First-principles data

When the Sr$_2$HfSiO$_6$(110) surface (No. 225) (5.5 Å thick layer) is calculated with HSE06@PBE, the electron affinity χ is 2.9 eV.
When the ilmenite magnesium metastannate(0001) surface (9.3 Å thick layer) is calculated with DFT-PBE, the electron affinity χ is 2.7 eV.
We ran MACE-MPA-0 (machine-learned potential) on ordered Hf$_{0.5}$Ti$_{0.5}$O$_2$ (No. 11) (remark: doubtful) and found that its enthalpy of formation is -3.4 eV per atom. In the lab, HfTiO4 (orthorhombic alpha-PbO2 type, disordered, Pbcn) shows a formation enthalpy of -2034 kJ/mol (powder, 298 K, oxide-melt solution calorimetry with tabulated oxide enthalpies).
We ran DFT-PBE on Zn$_{\mathrm{Al}}$ (site 5 of 6) in ordered AlAs$_{0.5}$P$_{0.5}$ (No. 156) (site fraction 1/18) (remark: doubtful: it includes the strain energy of another functional's geometry) and found that its energy of substitution is 1.2 eV.
When the (110) surface of Cs2SiF6 (Fm-3m) (6.3 Å film) is calculated with r²SCAN+rVV10, the surface energy σ is 0.2 J/m^2.
When HfTiSe$_2$Te$_2$ (No. 6) is calculated with r²SCAN+rVV10, the electronic density of states near the Fermi level (within about 0.2 eV) is 0.278 states/eV per atom.
When MgSn$_2$Ge$_3$O$_6$ (No. 25) is calculated with rev-vdW-DF2, the computed bandgap is 0.8 eV.
We ran DFT (LDA) on the TlGaPAs(11-20) surface (No. 156) (8.2 Å thick layer) and found that its ionization energy is 5.2 eV.